DFT results

1. Ca2Mg2AsSe2Cl [Imm2, no. 44]: PET-OMAD-S (machine-learned potential) volume 23 Å³/atom
2. KLiSe [P4/nmm, no. 129]: rev-vdW-DF2 volume 24 Å³/atom; vs experimental value: volume 24.62 Å³/atom (diffraction)
3. ordered Cs0.25K0.75H [I4/mmm, no. 139]: PET-OMat-S+D3(BJ) (machine-learned potential) volume 25 Å³/atom
4. TaTiW2 [Fm-3m]: hybrid DFT (HSE06) volume 16 Å³/atom
5. antiperovskite copper palladium nitride: r²SCAN+rVV10 volume 11 Å³/atom
6. Co2ZrGe2 [I4/mmm, no. 139], biaxial ε∥ = +1.6%, (110) plane: hybrid DFT (HSE06) volume 15 Å³/atom
7. InAlO3 [R-3]: DFT (PBEsol) volume 11 Å³/atom
8. bismuth selenide chloride [P6_3mc, no. 186]: MACE-MPA-0+D3(BJ) (machine-learned potential) volume 30 Å³/atom
9. MgHf3C4 [Pm-3m]: hybrid DFT (HSE06) volume 12 Å³/atom
10. In2AlN3 [P3m1, no. 156]: SevenNet-0+D3(BJ) (machine-learned potential) volume 14 Å³/atom
11. In3GaP2Sb2 [C2]: MACE-MPA-0 (machine-learned potential) volume 29 Å³/atom
12. BeCdSeTe [I2_12_12_1, no. 24]: PET-OMAD-S (machine-learned potential) volume 24 Å³/atom
13. Ir4PdAuZn6 [I4/mmm]: HSEsol volume 14 Å³/atom
14. CsLiZrBr4Cl2 [C2, no. 5]: AM05 volume 37 Å³/atom
15. MgSnHg2S4 [Cm, no. 8]: SevenNet-l3i5 (machine-learned potential) volume 24 Å³/atom
16. SrPtGe3 [I4mm, no. 107]: DFT (LDA) volume 20 Å³/atom
17. MgCd2SeTe2 [Cm], at 8 GPa: DFT (r2SCAN) volume 28 Å³/atom
18. CsNaPH [P3m1, no. 156]: DFT (r2SCAN) volume 28 Å³/atom
19. TiW [P4/nmm, no. 129]: DFT (r2SCAN) volume 16 Å³/atom
20. BaSrIn4O8 [P-31m]: DFT (PBEsol) volume 17 Å³/atom
21. CdZn2S3 [R3m, no. 160]: DFT (r2SCAN) volume 21 Å³/atom
22. half-Heusler TiNiGe [F-43m, no. 216]: rSCAN volume 15 Å³/atom
23. Be3ZnSe4 [P-43m], at 8 GPa: GFN1-xTB (tight binding) volume 17 Å³/atom
24. magnesium indium selenide [I422, no. 97]: DFT (r2SCAN) volume 26 Å³/atom